DFT results

NbMoW6 in Pmmm (1 + 1 superlattice) was studied in DFT-PBEsol, where its ΘD (elastic) equals 378.6 K.
Within DFT (LDA), Ti2RhAu3 in P4mm is found to have a density of electronic states g(E) within roughly 0.4 eV on either side of the Fermi level of 0.681 states/eV per atom.
ZrSnS2TeSe in Pc (2/2 superlattice) was studied in DFT-PBEsol, where its mean interatomic distance between selenium and its 3 nearest neighbouring atoms equals 2.718 Å and its mean interatomic distance between tellurium and its 3 nearest neighbouring atoms equals 2.945 Å.
TiAu2 in P6/mmm was studied in SCAN+rVV10, where its cell volume per atom equals 16.3 Å^3/atom. In the lab, TiAu2 (I4/mmm) shows a volume of 16.74 Å³/atom (diffraction).
CoIr2PdSi2Ge2 in P1 (2/2 superlattice) was studied in SevenNet-l3i5 (machine-learned potential), where its formation energy equals -0.50 eV per atom.
Within DFT-r2SCAN, In4SbAs2P in Pm (2/2 superlattice) is found to have a formation energy of -0.31 eV per atom.
Within DFT-r2SCAN, NiAgIn4 in P4/mbm (2/2 superlattice) is found to have a density of electronic states g(E) within roughly 0.4 eV on either side of the Fermi level of 0.416 states/eV per atom.
Hf3Ti3Te4Se2 in R32 (2/2 superlattice) was studied in DFT-PBEsol, where its cell volume per atom equals 20.3 Å^3/atom.
B2 VRu was studied in DFT-r2SCAN (remark: doubtful: it includes the strain energy of another functional's geometry), where its formation energy equals -0.28 eV per atom.
Within DFT-r2SCAN, Hf2HgN in P63/mmc is found to have a unit-cell parameter a of 3.273 Å, a c of 14.28 Å, a mass per unit volume of 14.33 g cm⁻³, a mean nearest-neighbour (NN) spacing of 2.437 Å and a mean interatomic distance between mercury and its 12 nearest neighbouring atoms of 3.152 Å.
Within DFT-r2SCAN, AgCu in R-3m is found to have a mass per unit volume of 9.761 g cm⁻³, a mean nearest-neighbour (NN) spacing of 2.708 Å, a unit-cell parameter a of 2.777 Å, a c of 13.10 Å and a mean interatomic distance between silver and its 12 nearest neighbouring atoms of 2.743 Å. When AgCu (amorphous) is measured, the density is 9.75 g/cm³ (metallic glass).
Ni4Au in Immm was studied in EAM (force field), where its compression modulus equals 145 GPa.